{"compound": "ordered CaHf0.5Zr0.5O3", "space_group": "P4/mmm", "method": "DFT (LDA)", "volume per atom [Å^3/atom]": 13.3}
{"compound": "γ-Ca2SiO4", "space_group": "Pnma", "system": "-4.5% biaxial strain in the (001) plane", "method": "rigid-ion Morse (force field)", "volume per atom [Å^3/atom]": 13.1, "experimental value": "unstrained Ca2SiO4 (Pnma): volume = 13.81 Å³/atom (diffraction)"}
{"compound": "LiNi4Au2Cd", "space_group": "Pmmm", "method": "PET-OMat-S (machine-learned potential)", "volume per atom [Å^3/atom]": 14.0}
{"compound": "BaFe2HfO6", "space_group": "R32", "method": "PET-OMat-S (machine-learned potential)", "volume per atom [Å^3/atom]": 12.5}
{"compound": "Cd2HgS3", "space_group": "Imm2", "method": "Stillinger-Weber (force field)", "volume per atom [Å^3/atom]": 24.9}
{"compound": "Mo2As2O", "space_group": "R-3m", "system": "+3% uniaxial deformation along [0001]", "method": "PET-MAD-S 1.6 (machine-learned potential)", "volume per atom [Å^3/atom]": 20.4}
{"compound": "In4P2NSb", "space_group": "R3m", "system": "under biaxial strain of +0.5% in the (0001) plane", "method": "WC", "volume per atom [Å^3/atom]": 25.5}
{"compound": "eitelite Na2MgC2O6", "system": "under 7.5 GPa", "method": "DFT-r2SCAN", "volume per atom [Å^3/atom]": 9.5, "experimental value": "Na2MgC2O6 (R-3) at ambient pressure: volume = 10.52 Å³/atom (diffraction)"}